ZnAlSbTe (Cc, monoclinic); r2SCAN+rVV10; calculated density: 4.94 g cm⁻³; energy above the convex hull of competing phases: 38 meV per atom; crystal binding energy relative to isolated atoms: 3.03 eV/atom
Rb3Ta2AsS11 (Cc); r2SCAN+rVV10; magnetic moment per atom: 0.0 μB per atom
Ba3In2N4 (Pnna); r2SCAN, of the electrons alone, at long wavelengths; n: 2.590; birefringence δ: 0.149
K$_3$PdC$_2$ (P$\bar{3}$1m, trigonal); r²SCAN; calculated density: 2.25 g cm⁻³; energy above the convex hull of competing phases: 40 meV per atom; crystal binding energy relative to isolated atoms: 3.66 eV/atom; DOS at E$_F$: 0.08 per eV per atom
SrRhGeH (P4/nmm, tetragonal); r²SCAN; magnetic moment per atom: 0.0 μB per atom
4H-tin(IV) sulfide (P6$_3$mc, hexagonal); HSE; calculated direct band gap: 2.39 eV; calculated electronic band gap E$_g$ with SOC included: 2.15 eV [experimental value: band gap 2.22 eV (4-layer polytype, optical absorption); SnS2 (CdI2 type (C6), P-3m1): smallest direct gap 2.88 eV (direct transition, optical absorption)]
PbTeI6 (R-3); rev-vdW-DF2; calculated density: 5.47 g cm⁻³; energy above the convex hull of competing phases: 46 meV per atom
LuCoSi (Pnma, orthorhombic); r²SCAN; cell volume per atom: 16 Å3/atom
Li$_2$Ti$_2$O$_5$ (lithium dititanate) (Ccc2, orthorhombic); r²SCAN; max. k_t²: 1.5 %; maximum longitudinal piezoelectric strain coefficient: 6.2 pC/N; highest longitudinal piezoelectric stress constant: 0.28 C/m²; maximum effective transverse piezoelectric coefficient e$_{31}$,f: 0.39 C/m²; highest longitudinal piezoelectric g constant: 97.6 mV m/N; largest ratio of the squared effective piezoelectric coefficient e$_{31}$,f to the absolute permittivity: 2.5 GPa
double perovskite NaCs2SbCl6; r2SCAN, averaged at 300 K; average hole effective mass: 2.694 m_e
Zn$_5$Sb$_2$Br$_4$ (P321, trigonal); r2SCAN+rVV10; calculated density: 3.85 g cm⁻³; crystal binding energy relative to isolated atoms: 2.26 eV/atom
BaAl$_2$Te$_4$ (P4/nbm, tetragonal); r2SCAN+rVV10; E$_{form}$: -1.1 eV/atom
NaSbBr$_2$F$_2$ (C2/c, monoclinic); DD-r2SCANH with spin-orbit coupling; calculated energy gap: 5.0 eV
Lu3Ir (Pnma); r²SCAN; electron velocity at the Fermi level: 2.60 10⁵ m/s
LaCuAl$_3$ (I4mm, tetragonal); linear response in PBEsol; dimensionless e-ph coupling constant: 0.21
Cr4TaN5 (P-6m2); r2SCAN, averaged at 300 K; average hole effective mass: 0.39 m_e